| formula | space group | case | experiment | method | remark | result |
|---|---|---|---|---|---|---|
| zirconium tantalum carbide Zr3TaC4 | Pm-3m | - | - | PBEsol | - | Poisson's ratio (Hill average) 0.207; longitudinal speed of sound in a polycrystal 7.778 km/s; transverse speed of sound in a polycrystal 4.726 km/s; elastic Debye temperature 675.2 K |
| L12 Al3Zr | - | - | Al3Zr (I4/mmm): Poisson's ratio = 0.19 (single crystal), Debye temperature = 577 K (single crystal, 295 K, from elastic constants, ultrasonic velocities) | r2SCAN | - | Poisson's ratio (Hill average) 0.227; longitudinal speed of sound in a polycrystal 7.088 km/s; transverse speed of sound in a polycrystal 4.215 km/s; elastic Debye temperature 540.2 K |
| PbCdAu2S3Te | Cm | at the lattice parameters of Ag2CdPbS3Te | - | PBEsol | - | Poisson's ratio (Hill average) 0.400; longitudinal speed of sound in a polycrystal 2.206 km/s; transverse speed of sound in a polycrystal 0.900 km/s; elastic Debye temperature 101.8 K |
| intermetallic IrAg7 | Fm-3m | at the lattice parameters of IrPd7 | - | r2SCAN | - | Poisson's ratio (Hill average) 0.391; longitudinal speed of sound in a polycrystal 4.906 km/s; transverse speed of sound in a polycrystal 2.079 km/s; elastic Debye temperature 284.7 K |
| intermetallic Pd7Au | Fm-3m | - | - | PBEsol | - | Poisson's ratio (Hill average) 0.387; longitudinal speed of sound in a polycrystal 4.476 km/s; transverse speed of sound in a polycrystal 1.922 km/s; elastic Debye temperature 263.0 K |
| Zn3CuO | Pm-3m | on the lattice of Ni3CuO | - | PBEsol | - | Poisson's ratio (Hill average) 0.410; longitudinal speed of sound in a polycrystal 6.725 km/s; transverse speed of sound in a polycrystal 2.630 km/s; elastic Debye temperature 407.6 K |
| zirconium silver sulfide ZrAg3S4 | P-43m | - | - | PBEsol | - | Poisson's ratio (Hill average) 0.331; longitudinal speed of sound in a polycrystal 3.109 km/s; transverse speed of sound in a polycrystal 1.563 km/s; elastic Debye temperature 174.2 K |
| strontium lead oxide SrPbO3 | Pm-3m | - | - | PBEsol | - | Poisson's ratio (Hill average) 0.280; longitudinal speed of sound in a polycrystal 5.207 km/s; transverse speed of sound in a polycrystal 2.879 km/s; elastic Debye temperature 385.8 K |
| Cs2SeI6 | Fm-3m | - | - | optB88-vdW | - | Poisson's ratio (Hill average) 0.290; longitudinal speed of sound in a polycrystal 2.254 km/s; transverse speed of sound in a polycrystal 1.226 km/s; elastic Debye temperature 115.9 K |
| FrKNaP | P-3m1 | - | - | r2SCAN | doubtful: two programs disagree under PBEsol | Poisson's ratio (Hill average) 0.198 |
| cubic MoBaO3 | - | - | - | PBEsol | - | Poisson's ratio (Hill average) 0.277; longitudinal speed of sound in a polycrystal 6.781 km/s; transverse speed of sound in a polycrystal 3.767 km/s; elastic Debye temperature 531.8 K |
| cesium thorium chloride Cs2ThCl6 | Fm-3m | - | - | r2SCAN | - | Poisson's ratio (Hill average) 0.289; longitudinal speed of sound in a polycrystal 2.148 km/s; transverse speed of sound in a polycrystal 1.171 km/s; elastic Debye temperature 118.5 K |